DFT results

[PET-OMat-S (machine-learned potential)] TiSi2 in P21/m: shear modulus (VRH average) = 92.32 GPa, polycrystalline Young's modulus (Hill) = 223.6 GPa, Poisson's ratio (Hill) = 0.211, polycrystalline P-wave velocity = 7.936 km/s, v_t (polycrystal) = 4.804 km/s, elastic Debye temperature θ_D = 649.8 K; vs expt.: TiSi2 (Fddd): shear modulus 115 GPa, Young's modulus 264 GPa (293 K), Poisson's ratio 0.24, longitudinal speed of sound 8.63 km/s (at room temperature, from the elastic constants, on a single crystal), transverse speed of sound 5.345 km/s (single crystal, Hill average of Nakamura's measured single-crystal elastic constants), Debye temperature 727 K (single crystal, from elastic constants, Hill average of Nakamura's measured single-crystal elastic constants)
[SevenNet-0 (machine-learned potential)] WMo₂Cr in P4/mmm: shear modulus (VRH average) = 14.24 GPa, polycrystalline Young's modulus (Hill) = 41.90 GPa, elastic tensor component C11 = 299.7 GPa, elastic tensor component C12 = 218.0 GPa, elastic tensor component C13 = 219.4 GPa, elastic tensor component C33 = 308.4 GPa
[PET-OMat-S (machine-learned potential)] AlB₄N₄P in Cm: shear modulus (VRH average) = 207.9 GPa, polycrystalline Young's modulus (Hill) = 491.6 GPa, highest phonon frequency at q = 0 for the cell used in the calculation = 1043 cm⁻¹, ΔH_mix relative to B₅N₄P (Imm2) and Al₅N₄P (Imm2) = 64.46 meV per atom, Poisson's ratio (Hill) = 0.182, theoretical Vickers hardness (H_v, empirical model) = 31.39 GPa
[PET-OMat-S+D3(BJ) (machine-learned potential)] ScSb₃Se₄TeS in Pm: shear modulus (VRH average) = 18.11 GPa, polycrystalline Young's modulus (Hill) = 46.14 GPa, highest phonon frequency at q = 0 for the cell used in the calculation = 259.3 cm⁻¹, ΔH_mix relative to ScSb₃Se₄Te₂ (Pm) and ScSb₃Se₄S₂ (Pm) = 0.194 meV per atom, Poisson's ratio (Hill) = 0.274
[EAM (force field)] CoCu₅Al in I4mm: shear modulus (VRH average) = 35.01 GPa, polycrystalline Young's modulus (Hill) = 94.44 GPa, elastic tensor component C11 = 160.3 GPa, elastic tensor component C12 = 47.83 GPa, elastic tensor component C13 = 94.84 GPa, elastic tensor component C33 = 153.5 GPa
[PET-OMat-S (machine-learned potential)] Cu₂Ag₂TiTe₄ in C2: shear modulus (VRH average) = 16.79 GPa, polycrystalline Young's modulus (Hill) = 44.45 GPa, highest phonon frequency at q = 0 for the cell used in the calculation = 252.7 cm⁻¹, ΔH_mix relative to Cu₄TiTe₄ (I-42m) and Ag₄TiTe₄ (I-42m) = 3.357 meV per atom, Poisson's ratio (Hill) = 0.324, polycrystalline P-wave velocity = 3.231 km/s
[PET-OMat-S (machine-learned potential)] BaAs2P in C2/m: shear modulus (VRH average) = 19.32 GPa, polycrystalline Young's modulus (Hill) = 49.24 GPa, Poisson's ratio (Hill) = 0.274, polycrystalline P-wave velocity = 3.610 km/s, v_t (polycrystal) = 2.014 km/s, elastic Debye temperature θ_D = 220.6 K
[MACE-MPA-0 (machine-learned potential)] NiAgCu₂ in R3m: shear modulus (VRH average) = 42.52 GPa, polycrystalline Young's modulus (Hill) = 114.6 GPa, elastic tensor component C11 = 208.2 GPa, elastic tensor component C12 = 103.5 GPa, elastic tensor component C13 = 75.49 GPa, elastic tensor component C33 = 203.0 GPa
[PET-MAD-S 1.6 (machine-learned potential)] Mg₃Au₂Zn₂ in Cmmm: shear modulus (VRH average) = 30.46 GPa, polycrystalline Young's modulus (Hill) = 80.65 GPa, Poisson's ratio (Hill) = 0.324, polycrystalline P-wave velocity = 3.754 km/s, v_t (polycrystal) = 1.917 km/s, elastic Debye temperature θ_D = 248.2 K
[PET-OMat-S (machine-learned potential)] Ni₄CuAl₃ in P4/mmm: shear modulus (VRH average) = 49.40 GPa, polycrystalline Young's modulus (Hill) = 134.5 GPa, elastic tensor component C11 = 172.4 GPa, elastic tensor component C12 = 158.6 GPa, elastic tensor component C13 = 149.4 GPa, elastic tensor component C33 = 195.8 GPa
[GGA-PBEsol] Al₃BAs₄ in Cm: shear modulus (VRH average) = 47.39 GPa, polycrystalline Young's modulus (Hill) = 119.0 GPa, Poisson's ratio (Hill) = 0.256, theoretical Vickers hardness (H_v, empirical model) = 7.155 GPa, polycrystalline P-wave velocity = 6.029 km/s, v_t (polycrystal) = 3.452 km/s
[GGA-PBEsol] In₄Al₃P₅Sb₂ in Cm: shear modulus (VRH average) = 32.42 GPa, polycrystalline Young's modulus (Hill) = 83.29 GPa, Poisson's ratio (Hill) = 0.284, theoretical Vickers hardness (H_v, empirical model) = 4.896 GPa
[r²SCAN] Li₂SiS₃ in Cmc2₁: shear modulus (VRH average) = 18.73 GPa, polycrystalline Young's modulus (Hill) = 48.51 GPa, Poisson's ratio (Hill) = 0.295, polycrystalline P-wave velocity = 5.761 km/s, v_t (polycrystal) = 3.106 km/s, elastic Debye temperature θ_D = 382.3 K
[r²SCAN] TiIrO₄ in I4₁md: shear modulus (VRH average) = 91.70 GPa, polycrystalline Young's modulus (Hill) = 246.6 GPa, elastic tensor component C11 = 504.8 GPa, elastic tensor component C12 = 51.53 GPa, elastic tensor component C13 = 223.2 GPa, elastic tensor component C33 = 376.2 GPa
[PET-OMat-S (machine-learned potential)] MnRh2Al3 in P4/mmm: shear modulus (VRH average) = 86.96 GPa, polycrystalline Young's modulus (Hill) = 218.9 GPa, elastic tensor component C11 = 275.5 GPa, elastic tensor component C12 = 115.8 GPa, elastic tensor component C13 = 109.6 GPa, elastic tensor component C33 = 177.0 GPa
[GGA-PBEsol] K₂LaO₆At in Fm-3m: shear modulus (VRH average) = 52.52 GPa, polycrystalline Young's modulus (Hill) = 135.1 GPa, elastic tensor component C11 = 228.2 GPa, elastic tensor component C12 = 44.02 GPa, elastic tensor component C44 = 35.40 GPa
[PET-OMat-S (machine-learned potential)] Rh₂AsBi in P2₁/c: shear modulus (VRH average) = 37.34 GPa, polycrystalline Young's modulus (Hill) = 100.7 GPa, Poisson's ratio (Hill) = 0.349, polycrystalline P-wave velocity = 3.869 km/s, v_t (polycrystal) = 1.863 km/s, elastic Debye temperature θ_D = 234.1 K
[PET-OMat-S (machine-learned potential)] ZrNbNiSi2 in C2/m: shear modulus (VRH average) = 95.60 GPa, polycrystalline Young's modulus (Hill) = 241.9 GPa, Poisson's ratio (Hill) = 0.265, polycrystalline P-wave velocity = 6.781 km/s, v_t (polycrystal) = 3.833 km/s, elastic Debye temperature θ_D = 511.7 K
[r²SCAN] BeCd3Te4 in I-42m: shear modulus (VRH average) = 18.42 GPa, polycrystalline Young's modulus (Hill) = 48.59 GPa, elastic tensor component C11 = 61.04 GPa, elastic tensor component C12 = 36.79 GPa, elastic tensor component C13 = 36.83 GPa, elastic tensor component C33 = 59.85 GPa
[MACE-MPA-0 (machine-learned potential)] Mn₃Ru₂CoAs₃ in Amm2: shear modulus (VRH average) = 49.16 GPa, polycrystalline Young's modulus (Hill) = 132.5 GPa, Poisson's ratio (Hill) = 0.348, polycrystalline P-wave velocity = 5.021 km/s, v_t (polycrystal) = 2.426 km/s, elastic Debye temperature θ_D = 333.9 K
[PET-OMAD-S (machine-learned potential)] Sc5Ir4Pd in P4/mmm: shear modulus (VRH average) = 57.80 GPa, polycrystalline Young's modulus (Hill) = 153.7 GPa, elastic tensor component C11 = 217.0 GPa, elastic tensor component C12 = 105.4 GPa, elastic tensor component C13 = 130.4 GPa, elastic tensor component C33 = 184.8 GPa
[HSE] tetragonal cesium strontium chloride: shear modulus (VRH average) = 9.97 GPa, polycrystalline Young's modulus (Hill) = 25.80 GPa, elastic tensor component C11 = 28.23 GPa, elastic tensor component C12 = 16.27 GPa, elastic tensor component C13 = 12.79 GPa, elastic tensor component C33 = 51.77 GPa
[PET-OMat-S (machine-learned potential)] LaPuBr₆ in P-3: shear modulus (VRH average) = 13.57 GPa, polycrystalline Young's modulus (Hill) = 34.72 GPa, highest phonon frequency at q = 0 for the cell used in the calculation = 148.8 cm⁻¹, ΔH_mix relative to PuBr₃ (P63/m) and LaBr₃ (P63/m) = 2.295 meV per atom, Poisson's ratio (Hill) = 0.279, polycrystalline P-wave velocity = 2.786 km/s
[MACE-MPA-0 (machine-learned potential)] Y5Ag in P4/mmm: shear modulus (VRH average) = 21.80 GPa, polycrystalline Young's modulus (Hill) = 56.07 GPa, elastic tensor component C11 = 77.20 GPa, elastic tensor component C12 = 20.15 GPa, elastic tensor component C13 = 35.29 GPa, elastic tensor component C33 = 57.19 GPa
[MACE-MPA-0 (machine-learned potential)] HfTi3S8 in R-3m: shear modulus (VRH average) = 27.02 GPa, polycrystalline Young's modulus (Hill) = 68.25 GPa, highest phonon frequency at q = 0 for the cell used in the calculation = 349.0 cm⁻¹, Poisson's ratio (Hill) = 0.263, polycrystalline P-wave velocity = 4.681 km/s, v_t (polycrystal) = 2.655 km/s
[SevenNet-0 (machine-learned potential)] CrZn₇Ir in Imm2: shear modulus (VRH average) = 6.94 GPa, polycrystalline Young's modulus (Hill) = 20.31 GPa, highest phonon frequency at q = 0 for the cell used in the calculation = 176.8 cm⁻¹, ΔH_mix relative to CrIr₈ (I4/mmm) and CrZn₈ (I4/mmm) = -87.17 meV per atom, Poisson's ratio (Hill) = 0.463, polycrystalline P-wave velocity = 3.332 km/s
[PET-OMat-S (machine-learned potential)] Cd₄Zn₆TeS₃Se₆ in Pm: shear modulus (VRH average) = 21.99 GPa, polycrystalline Young's modulus (Hill) = 57.70 GPa, highest phonon frequency at q = 0 for the cell used in the calculation = 300.5 cm⁻¹, ΔH_mix relative to Cd₂Zn₃S₂Se₃ (R3m) and Cd₂Zn₃Te₂Se₃ (R3m) = -7.253 meV per atom, Poisson's ratio (Hill) = 0.312, polycrystalline P-wave velocity = 4.007 km/s
[PET-OMat-S (machine-learned potential)] Rh4Ni3Ge in I4/mmm: shear modulus (VRH average) = 80.81 GPa, polycrystalline Young's modulus (Hill) = 214.8 GPa, elastic tensor component C11 = 298.8 GPa, elastic tensor component C12 = 137.2 GPa, elastic tensor component C13 = 187.2 GPa, elastic tensor component C33 = 266.1 GPa
[PET-OMat-S (machine-learned potential)] Mn4Pt4Ni5 in I4/m (remark: not the ground state): shear modulus (VRH average) = 70.68 GPa, polycrystalline Young's modulus (Hill) = 184.4 GPa, elastic tensor component C11 = 222.3 GPa, elastic tensor component C12 = 118.9 GPa, elastic tensor component C13 = 129.7 GPa, elastic tensor component C33 = 212.0 GPa
[MACE-MPA-0 (machine-learned potential)] In₂FeCo₉N₃ in P-3m1: shear modulus (VRH average) = 85.06 GPa, polycrystalline Young's modulus (Hill) = 223.7 GPa, highest phonon frequency at q = 0 for the cell used in the calculation = 422.8 cm⁻¹, ΔH_mix relative to FeCo₃N (Pm-3m) and InCo₃N (Pm-3m) = 13.26 meV per atom, Poisson's ratio (Hill) = 0.315, polycrystalline P-wave velocity = 6.031 km/s
[PET-OMat-S (machine-learned potential)] Ba₄Ag₃Al in Pmm2: shear modulus (VRH average) = 8.60 GPa, polycrystalline Young's modulus (Hill) = 22.51 GPa, highest phonon frequency at q = 0 for the cell used in the calculation = 180.8 cm⁻¹, Poisson's ratio (Hill) = 0.309, polycrystalline P-wave velocity = 2.494 km/s, v_t (polycrystal) = 1.311 km/s
[r²SCAN] Sr₂BiSbO₆ in R3: shear modulus (VRH average) = 40.70 GPa, polycrystalline Young's modulus (Hill) = 108.1 GPa, elastic tensor component C11 = 184.5 GPa, elastic tensor component C12 = 120.8 GPa, elastic tensor component C13 = 62.80 GPa, elastic tensor component C33 = 126.0 GPa